Calculated properties

* Y2ScInN4 [P4mm], +1% biaxial strain in the (001) plane: PBEsol average volume per atom 13.3 Å^3/atom
* Nb5V [Cmmm, No. 65]: r2SCAN average volume per atom 17.3 Å^3/atom
* GaAl2P3 [P3m1, No. 156], at 8 GPa: WC average volume per atom 19.0 Å^3/atom
* Pb5C4Ge [I-4]: r2SCAN average volume per atom 20.9 Å^3/atom
* Ba2CaSi6 [R-3, No. 148]: LDA average volume per atom 22.9 Å^3/atom
* In2Ga2As3Sb [Amm2, No. 38]: PBE0 average volume per atom 27.0 Å^3/atom
* CaLa2Ir [R3m], at 6 GPa: HSE06 average volume per atom 31.7 Å^3/atom
* PbCdSn2TeSe3 [Pmmm, No. 47]: PBEsol average volume per atom 26.9 Å^3/atom
* h-BN [P63/mmc], at 2 GPa: rev-vdW-DF2 average volume per atom 8.5 Å^3/atom; vs measured: BN (P63/mmc) at ambient pressure: volume = 9.04 Å³/atom (diffraction)
* Nb4CSb2P [P-3m1, No. 164]: OFR2 average volume per atom 17.2 Å^3/atom
* ScHfSnN [P-3m1, No. 164]: PBEsol average volume per atom 16.4 Å^3/atom
* half-Heusler HfIrAs [F-43m]: SCAN average volume per atom 18.3 Å^3/atom